DFT results

According to PBE, LaB$_3$O$_6$ [#146] has a density of 4.97 g/cm³ and an E$_{coh}$ of 6.89 eV atom⁻¹. In experiments on LaB3O6 (monoclinic, C2/c), the density is 4.18 g/cm³ (single crystal).
At the r2SCAN+U level, FeThI$_4$Cl$_2$ [#12] shows a density of 4.16 g/cm³ and a decomposition energy ΔE$_d$ (compound minus competing phases) of 70 meV/atom.
At the r2SCAN+rVV10 level, BaB2O4 [C2/c] shows a density of 3.84 g/cm³ and an E$_{coh}$ of 6.66 eV atom⁻¹. In the lab, BaB2O4 (β, R3c) shows a density of 3.84 g/cm³ (single crystal).
At the r2SCAN level, Li$_2$RaSi$_2$ [#139] shows a magnetization M of 0.00 Bohr magnetons per atom.
According to HSE06, TlClO$_3$ [#160] has a computed minimum vertical gap between the valence and conduction bands of 5.55 eV, a density of 4.97 g/cm³ and a decomposition energy ΔE$_d$ (compound minus competing phases) of 202 meV/atom. In experiments on TlClO3 (R3m), the density is 5.5 g/cm³ (trigonal).
At the r2SCAN level, Ca$_3$PdIn$_3$Ga$_2$ [#189] shows a density of 5.64 g/cm³, a decomposition energy ΔE$_d$ (compound minus competing phases) of 34 meV/atom, an E$_{coh}$ of 3.20 eV atom⁻¹ and a density of states at the Fermi energy of 0.38 per eV per atom.
At the HSEsol level, CsMgSb [#194] shows a magnetization M of 0.00 Bohr magnetons per atom.
At the r2SCAN level, Ni$_2$SbTe$_2$ [#194] shows an average volume per atom of 21.7 A^3/atom. As measured, it has a volume of 20.63 Å³/atom (diffraction).